r²SCAN+rVV10 gives Pb2K2O3 in I213, No. 199 a net spin moment of 0.00 μB per atom.
DFT-r2SCAN predicts that a (112) slab of Zr9S2 in I41/amd, No. 141 has an E_surf of 1.63 J/m^2.
DFT-HSE06 predicts that Cd5TeSe4 in I-4m2, No. 119 has a calculated band gap of 1.30 eV. When CdSe0.8Te0.2 (alloy, P63mc) is measured, the band gap is 1.56 eV (film, optical absorption).
r²SCAN+D4 predicts that C4HN5 in P21/c, No. 14 has a G of 8 GPa and an elastic modulus of 20 GPa.
r²SCAN+U gives double perovskite MnNiDy2O6 an atomic volume of 10.8 Å³/atom.
DFT-r2SCAN predicts that HfZrCo4B4 in P4/mmm has a G of 174 GPa and an elastic modulus of 425 GPa.
DFT-r2SCAN gives MgSiAsP in I212121, No. 24 a net spin moment of 0.00 μB per atom.
r²SCAN+rVV10 predicts that LaGaTe2 in R-3m has a G of 20 GPa and an elastic modulus of 50 GPa.